Calculated properties

With PET-OMat-S (machine-learned potential), we obtain for YSc2AlN4 in R-3m, No. 166 (+1.6% biaxial strain in the (10-10) plane) a volume of 12 Å³ per atom.
Calculations on SnSi7 in P3m1, No. 156 (-0.8% uniaxial strain along [1-100]) with GFN1-xTB (tight binding) yield a volume of 23 Å³ per atom.
Calculations on KRhSe2 in R3m, No. 160 with PBEsol (remark: without LO-TO splitting) yield a top optical phonon of 237 cm⁻¹.
Calculations on Rh2AuGe in P4/mmm, No. 123 (on the lattice of Rh2CuGe) with PBEsol yield a density of states within about 0.2 eV of the Fermi level of 0.497 states/eV per atom and a mean Fermi velocity of 4.113 10⁵ m/s.
Calculations on CaAl2As2 in R-3m, No. 166 with r2SCAN+D4 yield a mean electron mass of 0.34 electron masses.
Calculations on SrCaLi in P4/nmm, No. 129 with r²SCAN yield an energy of formation of 0.0 eV per atom.
With r²SCAN, we obtain for LuAgO in P4/nmm, No. 129 a lowest optical phonon at the zone centre (negative if imaginary) of 40.09 cm⁻¹.
Calculations on CaF2-type PtAl2 (-2.4% uniaxial strain along [001]) with PET-OMAD-S (machine-learned potential) yield a volume of 17 Å³ per atom. In the lab, unstrained PtAl2 (Fm-3m) shows a volume of 17.20 Å³/atom (diffraction).
With LDA, we obtain for PoTeSe4 in P2/m, No. 10 (+1.8% shear strain between [100] and [010]) a calculated band gap of 0.0 eV.
With r²SCAN, we obtain for BaCaSnBi in Pmmm, No. 47 a density of states within about 0.4 eV of the Fermi level of 0.470 states/eV per atom and a highest zone-centre vibration of the computed cell of 143.7 cm⁻¹.
Calculations on TaRh2Ru in P4/mmm, No. 123 (on the lattice of TaRh2Ni) with r²SCAN yield a resistivity times mean free path, ρλ (in the basal plane) of 7.509 10⁻¹⁶ Ω m² and a resistivity times mean free path, ρλ (along c) of 6.084 10⁻¹⁶ Ω m².
With PBEsol, we obtain for Y2Ag2ZnHgGa4 in C222, No. 21 a density of states within about 0.2 eV of the Fermi level of 0.342 states/eV per atom.
With PBEsol, we obtain for Y6AlGaN2 in Fm-3m (+4.5% shear strain between [110] and [001]) a lowest optical phonon at the zone centre (negative if imaginary) of 42.70 cm⁻¹.
Calculations on InAl3N3As in P3m1 with BEEF-vdW yield a calculated band gap of 0.0 eV.
With HISS, we obtain for orthorhombic RuB2 a calculated band gap of 0.0 eV. As measured, RuB2 (Pmmn) has a band gap of 0 eV (a metal, no gap).
With r²SCAN, we obtain for NaHClBr in Cm, No. 8 (+1.5% biaxial strain in the (100) plane) a calculated band gap of 5.2 eV.